{"compound": "Cu4K3Te4", "space_group": "P6_3/mmc", "method": "HSE06+D3", "formation energy per atom [eV atom⁻¹]": -0.51}
{"compound": "TiLuO3", "space_group": "Cc", "method": "r2SCAN+U", "formation energy per atom [eV atom⁻¹]": -3.52}
{"compound": "ZnV4Si3", "space_group": "P-6c2", "method": "r²SCAN", "maximum magnetic moment on an individual atom [Bohr magnetons]": 1.05, "μ_0M_s [T]": 0.37, "absolute value of the spin polarization at E_F [%]": 12, "energy of the lowest non-ferromagnetic order relative to the ferromagnetic state [meV per magnetic atom]": 4}
{"compound": "MoAgRbS4", "space_group": "I-4", "method": "r2SCAN+rVV10", "G [GPa]": 10, "Young's modulus E [GPa]": 26}
{"compound": "Mn4W2NbB4", "space_group": "I4/mmm", "method": "r²SCAN", "magnetization M [Bohr magnetons per atom]": 0.70}
{"compound": "In3ScSe6", "space_group": "P3m1", "method": "r2SCAN+rVV10", "volume [Å³ per atom]": 27.3}
{"compound": "TiV2O4", "space_group": "P-3m1", "method": "r2SCAN+U", "K_0 [GPa]": 104}
{"compound": "Be3Mn", "space_group": "Pmm2", "method": "r²SCAN", "magnetization M [Bohr magnetons per atom]": 0.00}
{"compound": "titanium dioxide", "space_group": "C2", "method": "r²SCAN", "volume [Å³ per atom]": 14.2, "experiment": "TiO2 (P42/mnm): volume 10.41 Å³/atom (diffraction)"}
{"compound": "TlMn2As2", "space_group": "I4/mmm", "method": "r²SCAN", "magnetization M [Bohr magnetons per atom]": 0.00}
{"compound": "ZnCO3·5H2O", "space_group": "P-1", "method": "r2SCAN+rVV10", "volume [Å³ per atom]": 7.6}
{"compound": "Bi2PdHfSe6", "space_group": "P-1", "method": "r2SCAN+rVV10", "volume [Å³ per atom]": 26.8}
{"compound": "Hf2Ti3Co2Pd13", "space_group": "P4/mmm", "method": "r²SCAN", "remark": "the magnetic order is undecided", "maximum magnetic moment on an individual atom [Bohr magnetons]": 1.66, "μ_0M_s [T]": 0.00, "absolute value of the spin polarization at E_F [%]": 0.00, "energy of the lowest non-ferromagnetic order relative to the ferromagnetic state [meV per magnetic atom]": -1}
{"compound": "NbBi3O5", "space_group": "I4mm", "method": "r2SCAN+rVV10", "volume [Å³ per atom]": 18.0}
{"compound": "ScZn2LiS4", "space_group": "R-3m", "method": "r²SCAN", "K_0 [GPa]": 63}
{"compound": "V2Nb3N6", "space_group": "P6_3/mcm", "system": "(11-22) face", "method": "r²SCAN", "work function φ [eV]": 4.25}